DFT results

Task: estimate the DFT (PBEsol) result for calcium dibromide (CaBr2) (Pnnm) (using the CaCl2 cell parameters).
Answer: Debye temperature from elastic constants 163.2 K

Q: What does DFT (PBE) give for PtZn (P4/mmm) (using the NiZn cell parameters)?
A: The Debye temperature from elastic constants is 396.7 K.

Q: What does DFT (PBE) give for CrO9W2 (Cmmm)?
A: The Debye temperature from elastic constants is 604.1 K.

Task: estimate the optB88-vdW result for CsLiO (P63/mmc).
Answer: Debye temperature from elastic constants 280.1 K

Task: estimate the DFT (PBE) result for AlIn2N3 (I-4m2).
Answer: Debye temperature from elastic constants 467.6 K

Task: estimate the SevenNet-0+D3(BJ) (machine-learned potential) result for AlAs6In6P (Cm).
Answer: Debye temperature from elastic constants 212.2 K

Task: estimate the PBE+U result for cubic lead titanium oxide (initialized in Pm-3m symmetry).
Answer: Debye temperature from elastic constants 494.6 K
Measurements on PbTiO3 (P4mm) find a Debye temperature of 337 K (polycrystal, calorimetric, specific heat).

Task: estimate the DFT (PBE) result for YDS (Y2Si2O7) (P21/m).
Answer: Debye temperature from elastic constants 540.2 K

Task: estimate the r2SCAN meta-GGA result for Fe3Ge (Pm-3m).
Answer: Debye temperature from elastic constants 432.4 K

Q: What does MACE-MPA-0 (machine-learned potential) give for TaP4 (P4/mmm)?
A: The Debye temperature from elastic constants is 435.8 K.

Task: estimate the MACE-MPA-0 (machine-learned potential) result for Al3Ga2InSb6 (Pm).
Answer: Debye temperature from elastic constants 235.8 K

Task: estimate the DFT (PBE) result for CdHgS2 (Pmn21).
Answer: Debye temperature from elastic constants 187.2 K

Q: What does DFT (PBEsol) give for GaInS3 (R3c)?
A: The Debye temperature from elastic constants is 282.4 K.

Q: What does LAK give for Ca3AsSb (Pmm2)?
A: The Debye temperature from elastic constants is 241.0 K.

Q: What does DFT (PBE) give for Pb4SSeTe2 (P2/m)?
A: The Debye temperature from elastic constants is 189.0 K.

Q: What does r2SCAN meta-GGA give for F6Hg2Sn (P-31m)?
A: The Debye temperature from elastic constants is 170.8 K.

Q: What does PBE+D3 give for SeTeZn2 (P3m1)?
A: The Debye temperature from elastic constants is 221.0 K.

Task: estimate the DFT (PBEsol) result for orthorhombic barium dihydride.
Answer: Debye temperature from elastic constants 249.1 K

Task: estimate the PET-MAD-S 1.6 (machine-learned potential) result for Ga5AlN6 (Cm).
Answer: Debye temperature from elastic constants 659.7 K

Q: What does PBE+D3(BJ) give for AgRu3 (Pm-3m)?
A: The Debye temperature from elastic constants is 432.9 K.

Task: estimate the DFT (PBEsol) result for WC-type tantalum monocarbide.
Answer: Debye temperature from elastic constants 475.6 K
Measurements on TaC (Fm-3m) find a Debye temperature of 616 K (calorimetric, per gram-atom of alloy, low-temperature heat capacity).

Task: estimate the MACE-MPA-0 (machine-learned potential) result for Co3Ni3Cd2C2 (P4mm).
Answer: Debye temperature from elastic constants 415.5 K

Q: What does MACE-MPA-0 (machine-learned potential) give for rubidium fluoride (RbF) (P63/mmc)?
A: The Debye temperature from elastic constants is 142.2 K.
In the lab, RbF (Fm-3m) shows a Debye temperature of 224 K (from elastic constants).

Task: estimate the DFT (PBE) result for BeLiSb (P63/mmc).
Answer: Debye temperature from elastic constants 311.3 K